crystal	space group	experiment	theory	result
TiS	P6̄m2, No. 187	TiS (R-3m): volume = 14.86 Å³/atom (diffraction)	revTPSS	average volume per atom 14.7 Å3/atom
AgAl₆	R3̄, No. 148	-	PBEsol	electron-phonon resistivity at 300 K 6.6 μΩ cm